Calculated properties

With r²SCAN+rVV10, we obtain for AgTiVO5 [P-1] a volume of 12.0 Å³ per atom. With DFT (r2SCAN), we obtain for CaPtAl2 [Cmcm] a volume of 20.0 Å³ per atom. With DFT (r2SCAN), we obtain for Mg2NbN3 [C2/c] a volume of 10.3 Å³ per atom. Calculations on B2TeS2 [P-1] with r²SCAN+rVV10 yield a volume of 19.0 Å³ per atom. Calculations on TiIrF5 [C2/m] with r²SCAN+U yield a volume of 14.4 Å³ per atom. With r²SCAN+rVV10, we obtain for sulfur monoxide (SO) [P1] a volume of 19.9 Å³ per atom. With DFT (r2SCAN), we obtain for InGe3N3 [P21/c] a volume of 16.1 Å³ per atom. Calculations on CsKAg4Te2Se [P4/nmm] with r²SCAN+rVV10 yield a volume of 28.1 Å³ per atom. Calculations on LiInPo2 [P-4m2] with DFT (r2SCAN) yield a volume of 36.0 Å³ per atom. With DFT (r2SCAN), we obtain for Cr5CoGa3 [I4mm] a volume of 13.2 Å³ per atom. With r²SCAN+rVV10, we obtain for Au4S [P-1] a volume of 20.4 Å³ per atom. With DFT (r2SCAN), we obtain for Co2Al2S5 [C2] a volume of 20.0 Å³ per atom. With r²SCAN+U, we obtain for AgCrVO4 [Pmmn] a volume of 12.8 Å³ per atom. Calculations on ZnGa(CN2)N [P3m1] with r²SCAN+rVV10 yield a volume of 11.6 Å³ per atom. With r²SCAN+rVV10, we obtain for Al2TeS5 [P1] a volume of 24.1 Å³ per atom. Calculations on FeNi2Bi [I4/mmm] with r²SCAN+rVV10 yield a volume of 16.1 Å³ per atom. Calculations on 1T-iridium ditelluride (non-spin-polarized) with r²SCAN+rVV10 yield a volume of 24.4 Å³ per atom. Experimentally, IrTe2 (C2) has a volume of 23.77 Å³/atom (100 K, diffraction). Calculations on Cs3OsO6 [P63/mmc] with DFT (r2SCAN) yield a volume of 23.6 Å³ per atom. With DFT (r2SCAN), we obtain for Li2Co2Pt5Ga3 [P4/nmm] a volume of 13.3 Å³ per atom. Calculations on Ta2S5 [Pm] with r²SCAN+rVV10 yield a volume of 19.6 Å³ per atom. Calculations on Fe2PdSn [F-43m] with DFT (r2SCAN) yield a volume of 14.9 Å³ per atom. Calculations on CuCoSc2O5 [P3m1] with r²SCAN+U yield a volume of 11.7 Å³ per atom. Calculations on Gd2SnO5 [Cm] with r²SCAN+rVV10 yield a volume of 13.8 Å³ per atom. With SCAN, we obtain for Ti2IrO6 [P21/c] a volume of 10.5 Å³ per atom.